Calculated properties

* nickel monosilicide(110) surface in Pmmn, 8.8 Å thick film: DFT (LDA) calculated Eg 0.00 eV [observed: bulk NiSi (Pnma): band gap 0 eV (a metal, no gap)]
* ZnSiN2 in R3m, (11-20) surface, 9.2 Å film: DFT-PBE calculated Eg 1.13 eV
* boron nitride in P-6m2, atomically thin sheet, thickness of 2 layers: optB88-vdW calculated Eg 4.54 eV [observed: BN (P-6m2): optical gap 5.83 eV (film, 1 layer, UV-vis absorption)]
* HfTiN(100) surface in Pmn2_1, 6.2 Å thick film: DFT-PBEsol calculated Eg 0.00 eV
* skippenite (Bi2Se2Te) in R-3m, sheet, 2 layers: DFT-PBE calculated Eg 0.80 eV [observed: bulk Bi2Se2Te (alloy, R-3m): band gap 0.25 eV (ARPES at 10-80 K)]
* Si2CGe in R3m: optB86b-vdW calculated Eg 0.00 eV
* ordered TaMoS2.5Se1.5 in Pm: hybrid DFT (HSE06) calculated Eg 0.00 eV
* ordered Na0.5Li0.5TaO3 in R3: r²SCANh calculated Eg 5.97 eV
* CdTeMoO6 in P-421m, sheet, 2 layers: DFT (LDA) calculated Eg 2.88 eV [observed: bulk CdTeMoO6 (tetragonal, P-421m): band gap 3.59 eV]
* cuprite cuprous oxide(111) surface, 9.8 Å thick film: GLLB-SC calculated Eg 1.30 eV [observed: bulk Cu2O (cuprite, Pn-3m): band gap 2.1 eV]
* ZnInAlO4(11-20) surface in R3m, 6.6 Å thick film: hybrid DFT (HSE06) calculated Eg 3.23 eV
* GaBNP in P3m1: DFT-PBE calculated Eg 0.42 eV
* rock-salt TlCl in Fm-3m: DFT-PBEsol calculated Eg 2.01 eV [observed: TlCl (Pm-3m): band gap 3.2 eV (single crystal, luminescence excitation spectra)]
* AgGaSbCl in R3m: HSE06+D3(BJ) calculated Eg 1.22 eV
* ordered Hf0.5Ti0.5Si2(001) surface in P2/c, 4.2 Å thick film: DFT-PBEsol calculated Eg 0.00 eV
* Hf2TiS6 in C2/m: PBE+D3(BJ) calculated Eg 0.30 eV
* GaAl3, (100) film, about 13 Å thick ({211} on the underlying cubic axes): DFT-PBEsol calculated Eg 0.00 eV
* Bi2InSbS2Te4 in Pm, atomically thin sheet, layer number N = 1: r²SCAN+D4 calculated Eg 1.01 eV
* ordered ZnSe0.5Te0.5 in P3m1: r²SCANh calculated Eg 1.50 eV [observed: ZnSe0.5Te0.5 (alloy, F-43m): band gap 2.12 eV]
* rammelsbergite (NiAs2) in Pnnm, (001) surface, 7.1 Å film: DFT (r2SCAN) calculated Eg 0.00 eV [observed: bulk NiAs2 (β, rammelsbergite, marcasite type, Pnnm): band gap 0.05 eV (ceramic, thermal gap, approximate, from data at 400-500 K, resistivity vs temperature)]
* TaVP2(010) surface in Imm2, 9.9 Å thick film: optB86b-vdW calculated Eg 0.00 eV
* ReSSe in P-3m1, atomically thin sheet, thickness of 2 layers: PBE+D3(BJ) calculated Eg 0.00 eV [observed: bulk ReSSe (alloy, P-1): optical gap 1.39 eV (exciton peak in optical absorption)]
* NaS2 in I-42d, (110) surface, 10.3 Å film: optB88-vdW calculated Eg 1.76 eV
* Cd2ZnTe3(010) surface in Imm2, 6.7 Å thick film: HSE06@PBE calculated Eg 2.28 eV
* tin antimonide(100) surface in P4/mmm, 18.6 Å thick film: DFT (LDA) calculated Eg 0.00 eV [observed: bulk SnSb (phase not stated): band gap 0 eV (a metal, no gap)]
* B3 magnesium telluride(110) surface, 4.6 Å thick film: PBEsol+SOC calculated Eg 2.73 eV [observed: bulk MgTe (F-43m): band gap 3.6 eV]
* LaAuO2(11-20) surface in R-3m, 3.9 Å thick film: HSE03 calculated Eg 4.00 eV
* LiSi2N3 in Cmc2_1: HSE06@PBE calculated Eg 6.55 eV [observed: band gap 6.4 eV (powder)]
* W3Pd3SiGe2 in P-6: DFT (r2SCAN) calculated Eg 0.00 eV
* r-TiAl2(001) surface, 17.9 Å thick film: DFT (LDA) calculated Eg 0.00 eV
* aluminum phosphate(001) surface in P2_1, 13.5 Å thick film: LAK calculated Eg 4.97 eV [observed: bulk AlPO4 (phase not stated): optical gap 8.1 eV]
* ordered Sr2Mg0.5Zn0.5N2(100) surface in Cmmm, 5.4 Å thick film: HSE06@PBE calculated Eg 1.15 eV